Formula; Space group; System; Functional; Remark; Result; measured
Be4FePb; F-43m; -; BEEF-vdW; without LO-TO splitting; ω_max(Γ) 648 1/cm; -
rhombohedral BiLuC3N6; R3; (0001) plane strained biaxially by +2%, remaining dimensions unchanged; LAK; doubtful; reciprocal of the direction-averaged inverse hole effective mass 1.805 m₀; -
tetragonal CuAgCa2S2F2; P-4m2; -; PET-MAD-S 1.6 (machine-learned potential); -; wavenumber of the lowest-lying optical phonon at the Brillouin zone centre (negative if imaginary) -50.19 1/cm; -
tetragonal Cr-Pt-Pb compound CrPt6Pb; P4/mmm; -; MACE-MPA-0 (machine-learned potential); -; bulk elastic modulus 201 GPa; -
hexagonal SiSe2; P63/mmc; -; PBEsol+D3(BJ); -; E_f -0.05 eV atom⁻¹; SiSe2 (Ibam): formation enthalpy = -180 kJ/mol (298 K, thermochemical tables)
tetragonal Ti2Si3C5; I-4m2; keeping the Hf2Si3C5 lattice; DFT-r2SCAN; -; "average nearest-neighbor distance 1.987 Å; average distance from the Ti site to its 4 nearest neighbors 2.076 Å"; -
orthorhombic Ag-Au-In compound AgAuIn4; Ama2; -; DFT-HSE06; doubtful: it includes the strain energy of another functional's geometry; energy relative to the ordered P-6m2 structure -3.042 meV atom⁻¹; -
rhombohedral Al2NP; R3m; -; DFT-r2SCAN; -; cell volume per atom 15.0 Å³ per atom; -
tetragonal InB3P4; P-4m2; -; GFN1-xTB (tight binding); -; cell volume per atom 15.0 Å³ per atom; -
HfIrSn; Pnma; -; DFT-HSE06; doubtful: it includes the strain energy of another functional's geometry; E_f -0.68 eV atom⁻¹; -
orthorhombic Al2Ga2ZnMgO8; Imm2; (001) biaxial strain, ε = -0.5%; PBE0; -; "theoretical lowest direct bandgap 6.201 eV; median ħω of optical transitions 14.20 eV"; -
tetragonal Ti-Co-Pt compound Ti6CoPt; I4/mmm; (001) biaxial strain, ε = +2%; DFT-r2SCAN; -; cell volume per atom 15.8 Å³ per atom; -
orthorhombic LaRuC2 (lanthanum ruthenium carbide); Cmcm; -; r2SCAN+rVV10; doubtful: it includes the strain energy of another functional's geometry; E_f -0.32 eV atom⁻¹; -
V2FeNi5; Cmmm; -; DFT-PBEsol; -; "near-Fermi-level density of states (DOS, window half-width ≈ 0.2 eV) 0.885 states/eV per atom; spin polarisation near the Fermi level -43.17 %; largest on-site spin moment 1.734 Bohr magnetons"; -
trigonal Si3C2Sn; P3m1; (0001) biaxial strain, ε = +0.75%; DFT-PBEsol; -; cell volume per atom 15.3 Å³ per atom; -
La2PdGa3; Fmmm; on the lattice of Sr2PdGa3; DFT-PBEsol; -; near-Fermi-level density of states (DOS, window half-width ≈ 0.4 eV) 0.863 states/eV per atom; -
trigonal Bi2O3 (bismuth oxide); P31c; (0001) biaxial strain, ε = -2.4%; DFT-PBEsol; -; cell volume per atom 14.7 Å³ per atom; unstrained Bi2O3 (P-421c): volume = 16.88 Å³/atom (diffraction)
TiV2W; Immm; -2% biaxial strain in the (100) plane; HSE12s; -; cell volume per atom 14.5 Å³ per atom; -
Sn3Si3N8; C2; +0.5% uniaxial strain along [001]; DFT-HSE06; -; "theoretical lowest direct bandgap 2.950 eV; ΔE vs. the undeformed cell 0.159 meV atom⁻¹; stress along the uniaxial loading direction (positive for tension) 0.880 GPa"; -
cinnabar CdTe; -; [11-20]–[0001] shear strain: +3.6%; Stillinger-Weber (force field); -; "ΔE vs. the undeformed cell -0.614 meV atom⁻¹; shear component of the stress tensor -0.042 GPa"; -
TiTa2W5; Pm; -; DFT-PBEsol; -; cell volume per atom 16.0 Å³ per atom; -
tetragonal Mo-Mn-Al compound MoMn2Al5; I4/mmm; uniaxially strained by -1.5% along [100]; DFT-PBEsol; -; net spin moment 0.50 μ_B/atom; -
Cd3BeS2Te2; Pm; -1.5% biaxial strain in the (001) plane; DFT-PBEsol; -; electron effective mass 0.12 m₀; -
tetragonal CO2; P42/mnm; initial symmetry P42/mnm; RS-DDH; -; theoretical bandgap energy 11.57 eV; -
monoclinic C8H18N2Te4; C2/m; (100) plane strained biaxially by +1.5%, remaining dimensions unchanged; r2SCAN+D3(BJ); -; "average nearest-neighbor distance 1.229 Å; shortest H–X distance (X in the first shell) 1.055 Å; maximum distance from H to its first-shell neighbors 1.096 Å"; -
trigonal Cs2LiRhF6 (cesium lithium rhodium fluoride); P-3m1; -; DFT-PBEsol; -; "unit cell dimension a 6.170 Å; c 5.141 Å; density ρ 4.798 g cm⁻³; average nearest-neighbor distance 2.209 Å; shortest Rh–X distance (X in the first shell) 1.981 Å; maximum distance from Rh to its first-shell neighbors 1.981 Å"; -
rock-salt TiC; Fm-3m; -; DFT-r2SCAN; -; near-Fermi-level density of states (DOS, window half-width ≈ 0.2 eV) 0.127 states/eV per atom; -
Be2HgZnSeTe3; Pmm2; -; PET-OMat-S (machine-learned potential); -; cell volume per atom 26.1 Å³ per atom; -
tetragonal Cd4ZnSe5 (cadmium zinc selenide); I-4; -; SCAN+rVV10; -; reciprocal of the direction-averaged inverse hole effective mass 0.214 m₀; -
alamosite (PbSiO3); -; -; SCAN+rVV10; -; cell volume per atom 14.6 Å³ per atom; volume = 14.93 Å³/atom (diffraction)
monoclinic Sn3HfS4Te4; C2; -; DFT-HSE06; -; theoretical bandgap energy 0.00 eV; -
cubic Ti-Ta-Mo-Ir compound TiTaMoIr; F-43m; -; DFT-PBEsol; -; bulk elastic modulus 253 GPa; -